With PET-OMAD-S (machine-learned potential), we obtain for CoAs2 in Pnnm a volume of 15 Å³ per atom. When CoAs2 (P21/c) is measured, the volume is 15.42 Å³/atom (diffraction).

With DFT-PBE, we obtain for HfZrCN in P4/mmm a volume of 12 Å³ per atom.

Calculations on K2TiF6 in P-3m1 with DFT-r2SCAN yield a volume of 14 Å³ per atom. In the lab, it shows a volume of 14.63 Å³/atom (diffraction).

With LAK, we obtain for In4As3N in P-43m a volume of 26 Å³ per atom.

Calculations on γ′-TiNi3 with SevenNet-l3i5 (machine-learned potential) yield a volume of 12 Å³ per atom. Experiment gives TiNi3 (P63/mmc) a volume of 11.67 Å³/atom (diffraction).

Calculations on ordered Mg0.5Zn0.5O in P3m1 (P3m1 order with 17% unlike pairs) with rigid-ion Morse (force field) yield a volume of 12 Å³ per atom.

Calculations on HfTi4Se10 in P-3m1 with PBE+D3(BJ) yield a volume of 21 Å³ per atom.

Calculations on ordered Si2.5Ge0.5C2 in R3m (at 5 GPa) with GFN1-xTB (tight binding) yield a volume of 13 Å³ per atom.

With MACE-MPA-0 (machine-learned potential), we obtain for Pt2PdNiSi4 in Pm a volume of 14 Å³ per atom.

With DFT-PBEsol, we obtain for Fe3CoPd3 in I4mm a volume of 13 Å³ per atom.

With DFT-PBE, we obtain for Ba2ZrTiO6 in P4/mmm (-1% biaxial strain in the (110) plane) a volume of 14 Å³ per atom.

Calculations on ordered Hf0.8Zr0.2N in I4/mmm (+2% biaxial strain in the (001) plane) with DFT (LDA) yield a volume of 12 Å³ per atom.